LaF3 (P-3c1): calculated and measured properties

### Lattice constant a
| source | value | notes |
|---|---|---|
| lab | 7.185 Å | hexagonal |
| lab | 7.186 Å | hexagonal LaF3 type |
| lab | 7.17 Å | DO6 |
| DFT-HSE06 | 7.2 Å | calculated |

### C44
| source | value | notes |
|---|---|---|
| lab | 34 GPa | Brillouin scattering |
| DFT-r2SCAN | 32.3 GPa | calculated |

### Debye temperature
| source | value | notes |
|---|---|---|
| lab | 392 K | hexagonal |
| DFT-r2SCAN | 381 K | calculated |

### Band gap
| source | value | notes |
|---|---|---|
| lab | 10.1 eV | optical gap, 295 K, synchrotron VUV absorption edge |
| lab | 9.7 eV | - |
| r²SCAN+rVV10 | 7.14 eV | calculated |
| DFT-r2SCAN | 7.06 eV | calculated |
| DFT-HSE06 | 9.78 eV | calculated |
| GW (G₀W₀@r²SCAN) | 11.82 eV | calculated |

### C33
| source | value | notes |
|---|---|---|
| lab | 222 GPa | single crystal, 298 K |
| DFT-r2SCAN | 224 GPa | calculated |

### Cohesive energy
| source | value | notes |
|---|---|---|
| lab | 6.13 eV per atom | heats of formation |
| DFT-r2SCAN | 6.15 eV/atom | calculated |
| r²SCAN+rVV10 | 6.28 eV/atom | calculated |